First-principles data

| Crystal | Symmetry | System | Method | Remark | Result | experimental value |
|---|---|---|---|---|---|---|
| Co3Ni3Sn4TeS3 | Cm | -0.8% uniaxial strain along [010] | DFT (PBE) | - | density of states within about 0.4 eV of the Fermi level 0.651 states/eV per atom; energy relative to the unstrained cell 0.335 meV/atom; uniaxial stress, positive in tension -0.814 GPa | - |
| ordered ZrSe0.5Te1.5 | P3m1 | +1.5% shear strain between [11-20] and [0001] | DFT (PBE) | - | density of states within about 0.2 eV of the Fermi level 0.297 states/eV per atom | - |
| W4SSe7 | P3m1 | -2% uniaxial strain along [11-20] | MACE-MPA-0+D3(BJ) (machine-learned potential) | - | volume 20.0 Å³ per atom | - |
| LiC | Immm | -2% biaxial strain in the (001) plane | HSE06@PBE | - | theoretical smallest direct gap 4.485 eV | - |
| B4N3P | Pmm2 | - | GFN1-xTB (tight binding) | without LO-TO splitting | top optical phonon 1496 cm⁻¹ | - |
| ordered In0.25Ga0.75S | P3m1 | - | HSE06@PBE | - | theoretical smallest direct gap 2.110 eV | - |
| L10 ZnPt | P4/mmm | - | DFT (PBE) | - | density of states within about 0.2 eV of the Fermi level 0.226 states/eV per atom; mean Fermi velocity 11.31 10⁵ m/s; Drude plasma energy (mean over directions) 7.290 eV; Drude plasma energy (in the basal plane) 6.572 eV; Drude plasma energy (along c) 8.549 eV; resistivity times mean free path, ρλ (mean over directions) 10.78 10⁻¹⁶ Ω m² | - |
| InScO3 | R32 | - | r2SCAN meta-GGA | doubtful: it includes the strain energy of another functional's geometry | energy of formation -2.84 eV per atom | - |
| ThTi2O6 | C2/m | +2% uniaxial strain along [001] | SevenNet-l3i5 (machine-learned potential) | without LO-TO splitting | top optical phonon 717 cm⁻¹ | unstrained ThTi2O6 (brannerite (monoclinic), C2/m): highest zone-centre phonon = 765 cm⁻¹ (ceramic, Raman spectroscopy) |
| ordered CdS0.5Se0.5 | C2/m | -0.75% biaxial strain in the (100) plane | DFT (PBE) | - | longest distance from Cd to its first shell of neighbours 3.005 Å | - |
| scandium orthotantalate | P-1 | +1.5% uniaxial strain along [100] | HSEsol | - | theoretical band gap 4.92 eV | - |
| AgCu2Al3 | Fmm2 | - | r2SCAN meta-GGA | - | density of states within about 0.2 eV of the Fermi level 0.287 states/eV per atom | - |
| tripotassium arsenide | Fm-3m | +1% biaxial strain in the (110) plane | DFT-LDA | - | energy relative to the unstrained cell 0.754 meV/atom; mean in-plane stress, positive in tension 0.407 GPa | - |
| ordered Ge0.3125Si0.6875 | Pm | - | r2SCAN meta-GGA | - | mean electron mass 0.27 electron masses | - |
| Cd2GeSiN4 | Pc | - | DFT (PBE) | - | volume 12.9 Å³ per atom | - |
| AuAg3In | R3m | -3% biaxial strain in the (0001) plane | PET-OMAD-S (machine-learned potential) | - | energy relative to the unstrained cell 16.50 meV/atom; mean in-plane stress, positive in tension -5.087 GPa | - |